First-principles data

PdSe$_6$Br$_2$ (P$\bar{1}$, #2) by HSE06 => calculated bandgap 1.62 eV
PtReF$_6$ (C2/m, #12) by r2SCAN => formation energy -1.76 eV per atom
Y$_2$GeI$_2$ (P$\bar{3}$m1, #164) by r2SCAN+D4 => calculated direct band gap 0.80 eV
Rb$_3$IrO$_4$ (I4/mmm, #139) by PBE => atomic volume 20.9 Å³ per atom
YSiI (P-3m1) by r2SCAN+rVV10 => atomic volume 27.4 Å³ per atom
Ca3Bi6Te2Cl8 (R-3m) by r2SCAN+rVV10 => formation energy -1.50 eV per atom
CrP$_2$O$_7$ (C2, #5) by r2SCAN+rVV10 => maximum local magnetic moment 1.76 μB, volume magnetization μ$_{0M}$ 0.22 T, abs((N_↑ − N_↓)/(N_↑ + N_↓)) at E$_F$ 100 %, energy by which FM order is favored over the best competing order 13 meV per magnetic atom
Ti$_3$OS (Cmcm, #63) by PBE => mass per unit volume 5.08 g cm⁻³, decomposition energy (negative if stable) 56 meV atom⁻¹, cohesive energy per atom 6.03 eV per atom, DOS at E$_F$ 0.71 per eV per atom
CdCl2-type CoCl$_2$ by PBEsol+DMFT at 600 K => proportion of states on the magnetic ions at that gap's poorer edge 92 %
CuTiO3 (P4/nmm) by r2SCAN+rVV10 => shear elastic modulus 71 GPa, Young's modulus of elasticity 181 GPa
Cs2CdI2Br2 (Ama2) by r2SCAN with spin-orbit coupling => r²SCAN band gap including spin–orbit coupling 3.58 eV
P$_4$O$_6$ (Fd$\bar{3}$m, #227) by r2SCAN+D4 => atomic volume 17.1 Å³ per atom; vs observed: P4O6 (P21/m): volume = 16.60 Å³/atom (diffraction)